Simulation summary

Within MACE-MPA-0 (machine-learned potential), CdLi₄GeO₄ [C2/m] (remark: without LO-TO splitting) is found to have a highest-frequency Γ mode without LO–TO splitting of 627 cm-1.
ThMnSe3 [Cmcm] was studied in PBEsol (remark: not the ground state), where its length of lattice vector a equals 3.989 Å, its cell length b equals 12.30 Å, its cell parameter along the c axis equals 9.261 Å, its ρ_calc equals 7.658 g/cm³ and its average nearest-neighbour interatomic distance equals 2.669 Å. Experiment gives it a = 4.03, b = 12.795, c = 9.288 Å (153 K, on the paper's own axes).
GaMoAs [I4mm] (biaxially strained by +1.6% in the (110) plane) was studied in PET-OMAD-S (machine-learned potential), where its volume equals 15.3 Å3/atom.
Within SevenNet-l3i5 (machine-learned potential), CSn₉ [I4̄] (remark: without LO-TO splitting) is found to have a highest-frequency Γ mode without LO–TO splitting of 356 cm-1.
SnCd₂SiO₆ [Fm3̄m] was studied in PBEsol, where its volume equals 10.8 Å3/atom.
Within PBE+D3(BJ)+U, orthorhombic ZnSiN2 [Pna21] is found to have a volume of 9.9 Å3/atom.
Within PET-OMat-S (machine-learned potential), MgPbSSe [P4/mmm] is found to have a volume of 24.6 Å3/atom.
Within GW (G0W0@PBE), cubic perovskite TiBaO₃ is found to have a calculated min. direct gap of 3.157 eV. When it is measured, the band gap is 3.41 eV (thermal gap from high-temperature equilibrium conductivity (above 600 C), conductivity minimum vs PO2).